## trigonal ordered ZnS$_{0.25}$Se$_{0.5}$Te$_{0.25}$ (P3m1)
r²SCAN+rVV10 results
atomic volume: 23.0 Å^3/atom

## monoclinic ordered Ga$_{0.75}$Al$_{0.25}$As (Cm)
MACE-MPA-0 (machine-learned potential) results
atomic volume: 23.7 Å^3/atom

## orthorhombic Hf$_2$Ni$_3$Si$_4$ (Cmce)
r²SCAN results
atomic volume: 13.2 Å^3/atom

## orthorhombic ordered Zr$_{0.25}$Hf$_{0.75}$O$_2$ (C222)
GGA-PBE results
atomic volume: 14.3 Å^3/atom

## tetragonal Ba$_4$Zr$_2$HfPbO$_{12}$ (I4/mmm)
SevenNet-0+D3(BJ) (machine-learned potential) results
atomic volume: 15.2 Å^3/atom

## cubic ordered AgBr$_{0.75}$Cl$_{0.25}$ (P$\bar{4}$3m)
r²SCAN+D3(BJ) results
atomic volume: 28.9 Å^3/atom

## hexagonal ordered Ta$_{0.5}$Nb$_{0.5}$C (P$\bar{6}$m2)
GGA-PBE results
atomic volume: 13.2 Å^3/atom

## orthorhombic zinc monoantimonide
DFT-LDA results
atomic volume: 23.3 Å^3/atom
experiment: volume 24.41 Å³/atom (diffraction)

## TiGeO4 (Cmmm)
rigid-ion Morse (force field) results
atomic volume: 9.9 Å^3/atom

## monoclinic ordered W$_{0.4}$Mo$_{0.6}$ (C2/m)
EAM (force field) results
atomic volume: 15.8 Å^3/atom

## TlI (Cmcm)
rev-vdW-DF2 results
atomic volume: 39.0 Å^3/atom
experiment: volume 38.86 Å³/atom (diffraction)

## monoclinic WMo$_5$ (C2/m)
EAM (force field) results
atomic volume: 15.7 Å^3/atom

## cubic ordered Cs$_{0.25}$K$_{0.75}$Cl (Im$\bar{3}$m)
GGA-PBE results
atomic volume: 31.0 Å^3/atom

## Rb2PtCl4 (P4/mmm)
GGA-PBEsol results
atomic volume: 31.6 Å^3/atom

## GeSc2Te4 (I-4m2)
PET-MAD-S 1.6 (machine-learned potential) results
atomic volume: 29.5 Å^3/atom

## cubic ordered Si$_{0.5}$Ge$_{0.5}$O$_2$ (F$\bar{4}$3m)
MACE-MPA-0 (machine-learned potential) results
atomic volume: 19.2 Å^3/atom

## orthorhombic molybdenum tetraboride (MoB$_4$) (Immm)
r²SCAN results
atomic volume: 8.5 Å^3/atom

## monoclinic In$_2$GeSiO$_7$ (Cm)
GGA-PBEsol results
atomic volume: 12.5 Å^3/atom

## tetragonal KTlCl$_2$ (P4/mmm)
SevenNet-l3i5 (machine-learned potential) results
atomic volume: 34.0 Å^3/atom

## face-centered cubic iridium
GGA-PBEsol results
atomic volume: 14.0 Å^3/atom
experiment: volume 14.15 Å³/atom (diffraction)

## Cd6Se3TeS2 (Cm)
Stillinger-Weber (force field) results
atomic volume: 27.7 Å^3/atom

## cubic potassium tantalate
GGA-PBEsol results
atomic volume: 12.7 Å^3/atom
experiment: volume 12.69 Å³/atom (298 K, diffraction)

## Ga2TeSe (R3m)
PET-OMat-S+D3(BJ) (machine-learned potential) results
atomic volume: 27.2 Å^3/atom

## cubic ordered Al$_{0.75}$In$_{0.25}$ (Pm$\bar{3}$m)
GGA-PBE results
atomic volume: 19.3 Å^3/atom